formula	space group	system	expt.	functional	result
CdSn₃Zn₂O₆	Cmm2	-	-	r²SCAN+rVV10	density of states within about 0.4 eV of the Fermi energy 0.121 states/eV per atom
Ga₅Al₃Bi₈	R3m	-	-	PET-OMAD-S (machine-learned potential)	E_f 0.1 eV/atom
Sr4Te3S	Pm-3m	-	-	SCAN	E_f -2.0 eV/atom
Ge₂Al₂S₅	P3̄m1	-	-	rev-vdW-DF2	density of states within about 0.2 eV of the Fermi energy 0.047 states/eV per atom
V₂Se₃	P3̄1c	-	-	DFT-r2SCAN	E_f -1.0 eV/atom
AgCo₄Ni₃	P3m1	-2.25% (0001) biaxial strain, out-of-plane dimension fixed	-	DFT-PBEsol	magnetic moment 1.0 Bohr magnetons per atom
Sr₂Pd₂TeSeO₁₂	C2	-	-	DFT-PBEsol	hole conductivity effective mass (directional harmonic mean) 3.857 m₀; Hill-averaged shear modulus G_H 47.98 GPa; Hill-averaged Young's modulus 125.0 GPa; Hill-averaged Poisson ratio 0.302; polycrystalline longitudinal sound velocity 5.616 km s⁻¹
Ca₂BiI	R3̄m	-	-	DFT-r2SCAN	Debye temperature Θ_D from the average sound velocity 176.0 K
Mg₂GdAu	I4/mmm	-	-	TASK	density of states within about 0.4 eV of the Fermi energy 0.271 states/eV per atom; maximum local spin moment 7.115 Bohr magnetons
CrIBr₂	C2	AFM, alternating (100) planes	-	TASK	magnetic moment 0.0 Bohr magnetons per atom
Bi2SO5	P1	-	-	LC-ωPBE	calculated minimum direct energy gap 8.778 eV
Ag₆Si₂O₇	P2/c	+1.5% [010] uniaxial strain	unstrained Ag6Si2O7 (P2/c): volume 13.57 Å³/atom (diffraction)	DFT-r2SCAN	atomic volume 14 Å³/atom